Calculated properties

Task: estimate the rev-vdW-DF2 result for hexagonal TiMoTe4 (space group P-6m2) (under 6 GPa pressure).
Answer: atomic volume 23.5 Å³ per atom

Q: What does PBE give for cubic TiZn (space group Pm-3m) (under 9 GPa pressure)?
A: The atomic volume is 14.5 Å³ per atom.

Task: estimate the PBEsol result for tetragonal TiAg (space group P4/nmm).
Answer: atomic volume 16.4 Å³ per atom
When TiAg (P4/mmm) is measured, the volume is 17.17 Å³/atom (diffraction).

Q: What does PET-OMat-S (machine-learned potential) give for zinc-blende GaAs (-0.75% (001) biaxial strain)?
A: The atomic volume is 23.6 Å³ per atom.
Experimentally, unstrained GaAs (F-43m) has a volume of 22.59 Å³/atom (diffraction).

Task: estimate the PET-OMat-S (machine-learned potential) result for cubic TaMnRhAl (space group F-43m).
Answer: atomic volume 14.2 Å³ per atom

Q: What does MACE-MPA-0 (machine-learned potential) give for trigonal Zn8S7Se (space group P3m1) (under 5 GPa pressure)?
A: The atomic volume is 19.4 Å³ per atom.

Q: What does PBE give for zinc-blende GaP?
A: The atomic volume is 20.9 Å³ per atom.
Experimentally, it has a volume of 20.24 Å³/atom (diffraction).

Q: What does PET-OMat-S (machine-learned potential) give for rhombohedral Cd4SnSe4Te (space group R3m)?
A: The atomic volume is 25.5 Å³ per atom.

Task: estimate the PBE result for tetragonal TaNbS5 (space group I4mm).
Answer: atomic volume 34.5 Å³ per atom

Task: estimate the PW91 result for In3GaPAs3 (space group R3m) (-3% uniaxial strain along [11-20]).
Answer: atomic volume 27.4 Å³ per atom

Q: What does LDA give for hexagonal Na6SbBi (space group P-6m2)?
A: The atomic volume is 28.3 Å³ per atom.

Q: What does MACE-MPA-0+D3(BJ) (machine-learned potential) give for orthorhombic CsPbCl3 (space group Pnma)?
A: The atomic volume is 33.2 Å³ per atom.
In the lab, CsPbCl3 (Pm-3m) shows a volume of 35.22 Å³/atom (diffraction).

Q: What does optB86b-vdW give for cubic Sn3SiC4 (space group P-43m)?
A: The atomic volume is 14.7 Å³ per atom.

Q: What does PBE give for monoclinic PdNi3Ge2Si2 (space group Pm)?
A: The atomic volume is 13.8 Å³ per atom.

Task: estimate the PBEsol result for Cs2Al2Br3Cl3 (space group Fmm2).
Answer: atomic volume 30.2 Å³ per atom

Task: estimate the PBEsol result for cotunnite HfO2 (space group Pnma) (at 1.5 GPa).
Answer: atomic volume 9.7 Å³ per atom
Measurements on HfO2 (P21/c) at ambient pressure find a volume of 11.53 Å³/atom (diffraction).